First-principles data

formula & symmetry & method & calculated band gap [eV] & experiment \\
\hline
MnAgP$_2$S$_6$ & C2 & HSE06 & 0.46 & - \\
Be$_5$MgP$_4$ & P2/m & r2SCAN & 1.29 & - \\
MnFeF5 & C2/m & r²SCAN+U & 1.43 & - \\
NaOH & I4$_1$md & r²SCAN+rVV10 & 4.03 & - \\
GaAgTl$_2$F$_6$ & I4/m & HSE06 & 4.63 & - \\
Pb$_4$Br$_5$Cl$_3$ & Pm & HSE06 & 4.25 & - \\
PbZn$_4$Li$_5$ & C2 & r2SCAN & 0.00 & - \\
arsenopyrite-type RhP$_2$ & - & HSE06 & 0.82 & optical gap 1.0 eV (300 K, direct, approximate) \\
alpha-PbMgNa$_2$ & - & HSE06 & 0.00 & band gap 0 eV (metallic, no gap) \\
Lu$_3$Tl$_2$AsSe$_4$ & R$\bar{3}$m & HSE06 & 0.89 & - \\
Mn$_4$SiO$_6$ & I$\bar{4}$ & r²SCAN+U & 2.34 & - \\
Y$_2$BaF$_8$ & C2/m & r2SCAN & 7.98 & - \\
LiYSn & F-43m & HSE06 & 1.17 & - \\
SnMgCa & Pnma & PBE & 0.00 & - \\
CoTeBr & P3m1 & PBE & 0.85 & - \\
YLuSeF$_4$ & R3m & r2SCAN & 3.88 & - \\
Sr$_4$As$_2$O & I4/mmm & HSE06 & 1.83 & - \\
K2SnBr6 & R-3 & HSE06 & 2.60 & - \\
Bi1 F4 K1 & #11 & DD-r²SCANH with spin-orbit coupling & 7.47 & - \\
xenotime YPO$_4$ & - & HSE06 & 7.84 & band gap 8.1 eV \\
gamma-CuCl & - & HSE06 & 2.44 & band gap 3.4 eV (4 K) \\
Ir$_3$Pa$_3$Sb$_4$ & I$\bar{4}$3d & HSE06 & 0.97 & - \\
BaHI & P4/nmm & G0W0 with spin-orbit coupling & 4.49 & - \\
LiY2CuTe4 & R3m & HSE06 & 1.16 & - \\